First-principles data

NbMo (space group P4/nmm, #129), (100) facet, 4.5 Å thin film by WC => E_vac − EF 4.5 eV
Sc4Ni2ZnGa (space group R-3m), (10-10) surface, 6.6 Å film by DFT (r2SCAN) => E_vac − EF 3.3 eV
Hf₄GaAsN₂ (space group P6̄m2, #187), neutral hafnium self-interstitial, 32-atom supercell, referenced to the pure elements by DFT (r2SCAN) (remark: doubtful) => E_f 1.6 eV
NpAl2 (space group Fd-3m), Zr substituting for Np, 1 in 8 by DFT (r2SCAN) => D(E) averaged from about 0.4 eV below to about 0.4 eV above EF 0.838 states/eV per atom, electron spin polarization in an energy window around EF 49.02 %, net magnetic moment of the simulation cell (spin only) 32.41 μ_B, highest spin magnetic moment among all atomic sites 4.077 μ_B
Hf5In2 (space group P-1), Ga substituting for In, 1 in 8 by MACE-MPA-0 (machine-learned potential) => substitution energy -0.3 eV
BaCaPt₂Ga₂ (space group P3̄m1, #164), (112̄0) facet, 6.6 Å thin film by hybrid DFT (HSE06) => calculated band gap 0.0 eV
MnFe₃Ni₆ (space group P2₁/m, #11) by DFT-PBEsol => magnetic moment per atom 1.5 μB/atom
HfRh2Zn (space group P4/mmm), neutral Hf vacancy, 32-atom cell, from the pure elements by SevenNet-0 (machine-learned potential) => E_f 3.2 eV
La₅InTe₄ (space group I4/m, #87) by DFT-PBEsol => D(E) averaged from about 0.4 eV below to about 0.4 eV above EF 0.558 states/eV per atom
NaAgN₂O₄ (space group Fdd2, #43), (100) facet, 9.6 Å thin film by mTASK => E_vac − E_CBM 2.3 eV
LaZrN₂ (space group R3̄m, #166), phosphorus on the nitrogen site, substituted fraction x = 1/14 by DFT (r2SCAN) => substitution energy 2.0 eV
Ca3N2 (space group R-3c) by DFT (r2SCAN) => cell length a 6.161 angstrom, c lattice constant 16.51 angstrom, crystal density 2.721 g/cc, mean nearest-neighbour distance 2.402 angstrom, shortest interatomic distance 2.402 angstrom; vs measured: a = 6.199, c = 16.63 Å; Ca3N2 (Ia-3): density 2.63 g/cm³ (288 to 298 K)